Mg2Ga2S3Te2 [P-3m1]
functional: MACE-MPA-0+D3(BJ) (machine-learned potential)
volume: 23.8 Å³ per atom

rubidium bisulfide [Cmcm], at 3 GPa, started as Ama2
functional: DFT (LDA)
volume: 19.6 Å³ per atom

lutetium sesquiselenide [C2/c]
functional: DFT-PBEsol
volume: 26.0 Å³ per atom

Ta5Sn [Cmmm]
functional: r2SCAN+D3(BJ)
volume: 18.2 Å³ per atom

BaSrCa2P2O [I4mm]
functional: DFT-HSE06
volume: 24.6 Å³ per atom

CaZnGe [P63mc], at 0.5 GPa
functional: SevenNet-l3i5 (machine-learned potential)
remark: doubtful: it relaxed to a cell whose proportions differ from the given one's by over 8%
volume: 21.9 Å³ per atom

ordered GeS0.25Se0.25Te0.5 [R3m], at 3 GPa
functional: HISS
volume: 23.2 Å³ per atom

Al2BP3 [P3m1], -0.5% biaxial strain in the (0001) plane
functional: SevenNet-l3i5 (machine-learned potential)
volume: 17.3 Å³ per atom

C54 titanium digermanide [Fddd]
functional: DFT-r2SCAN
volume: 15.8 Å³ per atom
experiment: volume 15.97 Å³/atom (diffraction)

ordered LiMg0.5Cd0.5Sb [P-4m2]
functional: revTPSS
volume: 24.3 Å³ per atom

ordered Ga0.75Al0.25Sb [P3m1]
functional: r2SCAN+D3(BJ)
volume: 28.5 Å³ per atom

Ca2Zn2Sb2O [P63/mmc]
functional: DFT-PBEsol
volume: 21.8 Å³ per atom

SrPdAg4 [P-6m2], -2% biaxial strain in the (10-10) plane
functional: PET-OMAD-S (machine-learned potential)
volume: 19.7 Å³ per atom

Cd2SnPbPAs3 [P1]
functional: DFT-PBEsol
volume: 27.9 Å³ per atom

Sr2Ag2AsPO8 [Amm2], -2% uniaxial strain along [010]
functional: PET-MAD-S 1.6 (machine-learned potential)
volume: 14.5 Å³ per atom

SiBiTe3 [P-31m]
functional: r2SCAN+D3(BJ)
volume: 33.7 Å³ per atom

Ca2PdSi [Amm2]
functional: rev-vdW-DF2
volume: 24.5 Å³ per atom

HfSc2Au [P4/mmm]
functional: DFT-PBEsol
volume: 20.5 Å³ per atom

hafnium indium carbide [R3m]
functional: DFT-HSE06
volume: 17.7 Å³ per atom

Ta3Nb3As3Sb2P [C2]
functional: optPBE-vdW
volume: 18.9 Å³ per atom

Sc2YAl2N5 [R3m]
functional: r2SCAN0
volume: 10.6 Å³ per atom

CsRbH2I4 [I422]
functional: PET-OMat-S (machine-learned potential)
volume: 42.9 Å³ per atom

ordered Sc0.5Ga0.5N [Cm], -2% uniaxial strain along [010]
functional: DFT-r2SCAN
volume: 12.4 Å³ per atom

MgAl2GeN4 [I-42m], +3% biaxial strain in the (100) plane
functional: DFT-r2SCAN
volume: 11.3 Å³ per atom